## GaAl3As4 (space group Amm2)
GW (G0W0 from PBE) results
calculated bandgap: 1.93 eV
observed: Ga0.25Al0.75As (alloy, F-43m): band gap = 2.0 eV (300 K, indirect, Schottky barrier photoresponse)

## PdAuSn8 (space group C222)
LDA results
DOS within ~0.2 eV of EF: 0.384 states/eV per atom

## Ti2SiGe (space group C2/m), neutral Ge vacancy, under +2.4% of biaxial strain in the (001) plane (on the ordered crystal's own axes), 36-atom cell
r²SCAN results
DOS within ~0.4 eV of EF: 0.606 states/eV per atom

## HfTa2C3 (10-10) (space group P-3m1, No. 164), 8.3 Å thick film
GGA-PBE results
DOS within ~0.2 eV of EF: 0.334 states/eV per atom

## AlB2-type MnB2, neutral manganese vacancy (V(Mn)), calculated in a cell of 24 atoms
GGA-PBEsol results
DOS within ~0.4 eV of EF: 0.314 states/eV per atom
DOS spin polarization near EF: 18.51 %
total spin moment per cell: 3.725 Bohr magnetons
maximum site-projected spin moment: 2.402 Bohr magnetons

## wurtzite GaAs
MACE-MPA-0 (machine-learned potential) results
cell volume per atom: 23.7 A^3/atom
observed: GaAs (F-43m): volume = 22.59 Å³/atom (diffraction)

## TiTaSi4 (space group C2, No. 5), molybdenum-on-titanium substitution (Mo(Ti)), 1/5 substitution
GGA-PBEsol results
DOS within ~0.4 eV of EF: 0.417 states/eV per atom

## InGaSe2 (space group P-3m1, No. 164), isolated sheet, 2-layer slab
MACE-MPA-0+D3(BJ) (machine-learned potential) results
cleaving energy: 0.31 J m⁻²

## W3Re (space group Immm, No. 71)
LDA results
calculated bandgap: 0.00 eV
observed: W3Re (A15, Pm-3n): band gap = 0 eV (a metal, no gap)

## GeTe, (11-20)-oriented slab, thickness ~10 Å, Cd replacing the outermost Ge atoms
LDA results
work function Φ: 4.83 eV

## PtS (101) (space group P4_2/mmc, No. 131), 15.1 Å thick film
HSE results
electron affinity χ: 4.75 eV

## ZrSeS2, vanadium-on-zirconium substitution (next to 4 S and 4 Se) in a sheet, 1/8 substitution
r²SCAN results
total spin moment per cell: 1 Bohr magnetons
maximum site-projected spin moment: 1.334 Bohr magnetons

## monoclinic As2Se3, isolated sheet, thickness 1 layer
PBE+D3(BJ) results
cleaving energy: 0.43 J m⁻²

## InGaAsSb (11-20) (space group R3m, No. 160), 8.8 Å thick film
GGA-PBE results
ionisation energy: 4.74 eV

## ScAlCS (space group Pmm2), neutral Sc vacancy, 32-atom cell
GGA-PBE results
remark: doubtful: the result may have an error that comes from the set-up or the analysis
mean outward displacement of first-shell atoms from the defect site: 0.419 angstrom

## NiTi2 (space group Fm-3m, No. 225), manganese-on-nickel substitution (Mn(Ni)), 1/8 substitution
SCAN results
DOS within ~0.4 eV of EF: 1.366 states/eV per atom

## In4Se3S (space group Pm), sheet, 1 layer
r²SCAN+D3(BJ) results
remark: doubtful
orientationally averaged effective hole mass (harmonic average): 3.013 mₑ

## Ga2SbP (space group P-4m2, No. 115)
r²SCAN results
remark: doubtful: it includes the strain energy of another functional's geometry
E_mix (ref. GaSb and GaP, both F-43m): 72.36 meV atom⁻¹

## thortveitite-type Cd2V2O7, nitrogen-on-oxygen substitution (N(O)) (site 1 of 3), 1/21 substitution
LDA+U results
total spin moment per cell: 1 Bohr magnetons
maximum site-projected spin moment: 0.551 Bohr magnetons

## GeSe2 (space group Fdd2, No. 43)
PW91 results
calculated bandgap: 1.45 eV
observed: GeSe2 (amorphous, glass): optical gap = 2.24 eV (approximate)

## W3MoSi8 (space group P2/m, No. 10), neutral tungsten vacancy (V(W)) (site 1 of 2), 24-atom host supercell, chemical potentials taken from the elemental phases
r²SCAN results
defect formation energy: 3.50 eV

## SnGeO2 (space group P4/nmm, No. 129), neutral interstitial lithium atom (Li(i)), 32-atom host supercell, chemical potentials taken from the elemental phases
r²SCAN+rVV10 results
remark: doubtful
defect formation energy: 0.77 eV

## CdSe, (110)-oriented slab, thickness ~9 Å, Te replacing the outermost Se atoms
LDA results
calculated bandgap: 1.04 eV

## MgGeO3 (space group Cm, No. 8)
GGA-PBEsol results
formation energy per atom: -2.05 eV atom⁻¹
observed: MgGeO3 (phase not stated): formation enthalpy = -1208.3 kJ/mol (298 K)

## Be4NiSi (space group F-43m, No. 216), germanium-on-beryllium substitution (Ge(Be)), 1/16 substitution
GGA-PBEsol results
remark: doubtful
substitution energy E_sub: 2.38 eV

## Zr2GeSi3N8 (space group R3m, No. 160)
PET-MAD-S 1.6 (machine-learned potential) results
G_VRH: 93.95 GPa
E_VRH: 246.8 GPa
C11: 365.1 GPa
C12: 190.2 GPa
C13: 137.3 GPa
C33: 334.9 GPa

## MgAl3 (space group Cmmm), neutral Al-on-Mg antisite, 32-atom cell, Mg-rich
r²SCAN results
remark: doubtful: it includes the strain energy of another functional's geometry
defect formation energy: -0.03 eV

## 2H-CuAlO2 (space group P6_3/mmc, No. 194)
MACE-MPA-0 (machine-learned potential) results
formation energy per atom: -2.21 eV atom⁻¹

## Bi3FeNi2S8 (space group R-3m)
GGA-PBE results
remark: doubtful
calculated bandgap: 0.00 eV

## ZrTiO4 (001) (space group P2/c, No. 13), 10.2 Å thick film
GGA-PBE results
surface energy per unit area: 1.04 J m⁻²

## CaGe2 (space group P63mc), (10-10) surface, 10.4 Å film
GGA-PBEsol results
mean NN distance: 2.644 angstrom
slab thickness between the outermost nuclei: 9.887 angstrom
shortest nearest-neighbor distance: 2.458 angstrom

## Ge (space group R-3m, No. 166), neutral interstitial hydrogen atom (H(i)), 32-atom supercell at +2% equibiaxial strain parallel to (111), pure elements as reservoirs
GGA-PBE results
remark: doubtful
defect formation energy: 1.15 eV